InAs (Immm)
functional: GGA-PBEsol
mean atomic volume: 23.1 Å^3/atom
observed: InAs (F-43m): volume 27.79 Å³/atom (diffraction)

PdNi₂ (P-3m1)
functional: EAM (force field)
mean atomic volume: 12.5 Å^3/atom

NaTlO (P63mc), -0.5% biaxial strain in the (0001) plane
functional: PET-OMat-S (machine-learned potential)
mean atomic volume: 21.0 Å^3/atom

GeSSe (P2/m)
functional: optB88-vdW
mean atomic volume: 22.0 Å^3/atom